Computed values

formula	symmetry	case	theory	remark	result	experiment
TiZrMoIr	F-43m	-	DFT (PBEsol)	-	resistivity at 300 K 25.3 μΩ cm	-
trigonal Fe5Ge	P-3m1	-	DFT-LDA	-	formation energy -0.12 eV/atom	-
tetragonal Sr2Cu	I4/mmm	-	DFT (PBEsol)	-	bulk modulus 21 GPa	-
alpha-Sr2VO4	I4/mmm	-	PBEsol+DMFT	-	largest lasting moment of a d shell in the paramagnet 0.683 μB; largest instantaneous moment of a d shell 1.577 μB; mass enhancement of the quasiparticles 2.149	-
rhombohedral ScTl2InCl6	R3	uniaxially strained by -1.5% along [1-100]	LC-ωPBE	-	theoretical band gap 8.45 eV	-
tetragonal Li2MgCdAs2	P-4m2	-	DFT (PBEsol)	-	elastic Debye temperature 349.7 K	-
tetragonal Co2Ni3Ag	P4/mmm	(001)-plane biaxial strain: +0.75%	HSE06 hybrid DFT	-	theoretical band gap 0.00 eV	-
tetragonal ScInN2	P-4m2	-	DFT (PBEsol)	-	static dielectric constant 12.3	-
monoclinic Ti4RuPtSi4	C2/m	-	LDA (VWN)	-	density of states within about 0.4 eV of the Fermi level 0.739 states/eV per atom	-
Al	Fm-3m	-	r2SCAN meta-GGA	-	density of states within about 0.2 eV of the Fermi level 0.351 states/eV per atom; mean Fermi velocity 15.38 10⁵ m/s; Drude plasma energy (mean over directions) 12.39 eV; resistivity times mean free path, ρλ (mean over directions) 5.251 10⁻¹⁶ Ω m²	plasma energy 14.75 eV (fcc, optical), product of resistivity and mean free path 7.6 10⁻¹⁶ Ω m² (single crystal, by Fuchs' model, residual resistivity against thickness)
trigonal Nb2W2VC5	P3m1	-	r2SCAN meta-GGA	-	resistivity at 300 K 77.8 μΩ cm	-
cubic Ba2ZrTiO6	Fm-3m	uniaxially strained by +0.75% along [111]	r2SCAN meta-GGA	-	lowest optical phonon at the zone centre (negative if imaginary) 107.3 cm⁻¹; mean electronic relative permittivity 5.130; long-wavelength refractive index (mean over directions) 2.265; birefringence (extraordinary less ordinary index) 0.006	-
orthorhombic Ag4Si	Cmmm	same cell size and shape as Pd4Si	HSE06 hybrid DFT	-	density of states within about 0.2 eV of the Fermi level 0.263 states/eV per atom	-
tetragonal Ti8Mo2CuNi	I4/mmm	-	DFT (PBEsol)	-	density of states within about 0.4 eV of the Fermi level 1.383 states/eV per atom	-
Sr2AgMg	P4/mmm	on the lattice of Sr2AgZn	r2SCAN meta-GGA	-	resistivity from phonons at 300 K (in the basal plane) 18.79 μΩ cm; resistivity from phonons at 300 K (along c) 21.23 μΩ cm; electron-phonon coupling constant λ 0.432; electrons' mean free path at 300 K 7.121 nm	-
orthorhombic Mg2ZrO4	Imma	-	HLE16	-	mean electronic relative permittivity 3.215; long-wavelength refractive index (mean over directions) 1.793	-
Hf2SSe2Te	P3m1	+1.5% uniaxial strain along [11-20]	rev-vdW-DF2	without LO-TO splitting	highest zone-center phonon 289 cm-1	-
cubic Ba4Po3Te	Pm-3m	-	HSE06 hybrid DFT	-	bulk modulus 28 GPa	-
orthorhombic SnGeSSe	Pmn21	-	r2SCAN+rVV10	-	volume 24.2 Å³/atom	-
HfNbZn6	P4/mmm	-	PET-OMat-S (machine-learned potential)	-	elastic constant C44 71.07 GPa; Poisson's ratio (Hill average) 0.299; longitudinal speed of sound in a polycrystal 4.395 km/s; transverse speed of sound in a polycrystal 2.353 km/s; elastic Debye temperature 311.0 K	-
BaSrAsI	R3m	-	vdW-DF2	-	volume 41.7 Å³/atom	-
hexagonal PtAg	P63/mmc	-	PET-MAD-S 1.6 (machine-learned potential)	-	volume 16.2 Å³/atom	-
MgPb2Se3	P-3m1	+2.4% biaxial strain in the (0001) plane, other dimensions held	r2SCAN meta-GGA	doubtful	electron effective mass 0.17 m_e	-
monoclinic TaWIr10	C2/m	-	HSE06 hybrid DFT	-	density of states within about 0.4 eV of the Fermi level 0.441 states/eV per atom	-
tetragonal AgGaSe2	P-4m2	uniaxial strain ∥ [110]: +2.4%, transverse dimensions constant	HSE12	-	theoretical band gap 1.15 eV	unstrained AgGaSe2 (chalcopyrite, I-42d): band gap 1.8 eV (298 K, direct)
NbNi2Si2	P4/mbm	-	DFT (PBEsol)	-	density of states within about 0.2 eV of the Fermi level 0.613 states/eV per atom; shear modulus (Hill average) 90.89 GPa; Young's modulus (Hill average) 238.0 GPa; elastic constant C11 387.7 GPa; elastic constant C12 140.2 GPa; elastic constant C13 121.0 GPa	-
RuRhAl2	P4/mmm	-	BEEF-vdW	-	theoretical band gap 0.00 eV	-
tetragonal LaCu2GeSi	I4mm	-	HISS	-	lowest optical phonon at the zone centre (negative if imaginary) 87.29 cm⁻¹	-
tetragonal CuGa3As2Te2	P-4m2	-	DFT (PBEsol)	-	formation energy -0.26 eV/atom	-
cubic Ca2PdAu	Fm-3m	(110)-plane biaxial strain: +0.5%	SOGGA	without LO-TO splitting	highest zone-center phonon 219 cm-1	-
cubic Ca2Sn	Fm-3m	uniaxially strained by +2% along [001]	DFT (PBEsol)	-	volume 35.1 Å³/atom	-
orthorhombic LuTaO4	Cmc21	-	r2SCAN+rVV10	-	electron effective mass 1.71 m_e	-